Computed values

TiZrHfSe6 (space group #149), biaxial ε_∥ = +1.5%, (0001) plane
functional: rev-vdW-DF2
volume: 24 Å³/atom

YAl2B5N8 (space group P3m1)
functional: r2SCAN+D3(BJ)-ATM
volume: 11 Å³/atom

CH3Cl3Sn (space group Pnma), at 6 GPa
functional: r2SCAN+D3(BJ)
volume: 15 Å³/atom
measured: CH3Cl3Sn (Pnma) at ambient pressure: volume = 20.38 Å³/atom (293 K, diffraction)

CuAlF4 (space group P-43m), at 6 GPa
functional: SevenNet-l3i5 (machine-learned potential)
volume: 13 Å³/atom

ordered YSe0.8S0.2 (space group #139)
functional: PBEsol
volume: 23 Å³/atom

Ni3Pt4Pd (space group #139), biaxial ε_∥ = +1.5%, (110) plane
functional: EAM (force field)
volume: 13 Å³/atom

AlTi3C (space group #221)
functional: OFR2
volume: 14 Å³/atom

Al3Te2 (space group #166)
functional: r2SCAN
volume: 24 Å³/atom

Ga7As6Sb (space group R3m), +1% biaxial strain in the (0001) plane
functional: PBEsol
volume: 24 Å³/atom

Pb3Hf3C4Ge2 (space group #25)
functional: PET-OMAD-S (machine-learned potential)
volume: 20 Å³/atom

AlInSbAs (space group #156)
functional: SevenNet-0 (machine-learned potential)
volume: 30 Å³/atom

Cr3V3Ge2 (space group #155)
functional: PET-OMat-S (machine-learned potential)
volume: 13 Å³/atom

Nb3Si2 (space group #127)
functional: PBEsol
volume: 16 Å³/atom

ordered GaAs0.4Sb0.6 (space group #160), biaxial ε_∥ = -0.75%, (0001) plane
functional: PBEsol
volume: 26 Å³/atom

SnSr2I6 (space group #166)
functional: HSE06+D3
volume: 46 Å³/atom

AlIn5P4Sb2 (space group Cm)
functional: MACE-MPA-0 (machine-learned potential)
volume: 28 Å³/atom